Computed values

Hf2ZrRuN4 in Pmmm, no. 47
functional: DFT (PBEsol)
DOS near E_F (about ±0.2 eV): 0.346 states/eV per atom

NbWSSe3 in P3m1, no. 156, -1% (0001) biaxial strain
functional: DFT (PBE)
DOS near E_F (about ±0.2 eV): 0.465 states/eV per atom

gold
functional: DFT (PBEsol)
DOS near E_F (about ±0.2 eV): 0.283 states/eV per atom
average electron speed at the Fermi level: 13.38 10⁵ m/s
Hill-averaged shear modulus G_H: 24.59 GPa
VRH-averaged elastic modulus E: 70.50 GPa
elastic stiffness coefficient c11: 195.1 GPa
elastic stiffness coefficient c12: 168.0 GPa
expt.: shear modulus = 28 GPa (fcc, polycrystal), Young's modulus = 78 GPa (isotropic), C11 = 192.5 GPa (single crystal, 300 K), C12 = 162 GPa (cubic, single crystal, 298 K, adiabatic)

TiC in P63/mmc
functional: DFT (r2SCAN)
DOS near E_F (about ±0.2 eV): 0.106 states/eV per atom

LiAg7 in Fm-3m, no. 225, [001]–[110] shear strain: +3%
functional: DFT-LDA
remark: doubtful: the k-mesh, or the interpolation on it, may be too coarse
DOS near E_F (about ±0.2 eV): 0.287 states/eV per atom

HfW in Cmmm, no. 65
functional: DFT (PBE)
DOS near E_F (about ±0.2 eV): 1.204 states/eV per atom
average electron speed at the Fermi level: 4.944 10⁵ m/s

YNbCu2Si4 in P4mm, no. 99
functional: DFT-LDA
DOS near E_F (about ±0.2 eV): 0.302 states/eV per atom

Fe3PtNi3 in R3m, -2.4% biaxial strain in the (0001) plane
functional: DFT (PBE)
DOS near E_F (about ±0.2 eV): 0.878 states/eV per atom
spin polarization around the Fermi energy: -60.36 %
largest atomic spin magnetic moment: 2.710 μB
avg. in-plane stress (+ = tension): -10.86 GPa

PdNi3 in Cmmm, no. 65, uniaxial [001] strain of -0.5%
functional: DFT (PBE)
DOS near E_F (about ±0.2 eV): 1.674 states/eV per atom
spin polarization around the Fermi energy: -80.08 %
largest atomic spin magnetic moment: 0.749 μB
strain energy: 0.225 meV/atom
uniaxial tensile stress (negative in compression): -1.055 GPa

TiWRh2 in P4/mmm, -0.8% biaxial strain in the (001) plane
functional: DFT (PBEsol)
DOS near E_F (about ±0.2 eV): 0.871 states/eV per atom
average electron speed at the Fermi level: 4.046 10⁵ m/s
strain energy: 2.701 meV/atom
avg. in-plane stress (+ = tension): -3.515 GPa

CeAlSn in I41md, no. 109, biaxially strained by -2.4% in the (001) plane, cell otherwise fixed
functional: DFT (PBEsol)
remark: doubtful
DOS near E_F (about ±0.2 eV): 2.358 states/eV per atom

Ti2W5 in Fmmm, no. 69
functional: LAK
DOS near E_F (about ±0.2 eV): 0.753 states/eV per atom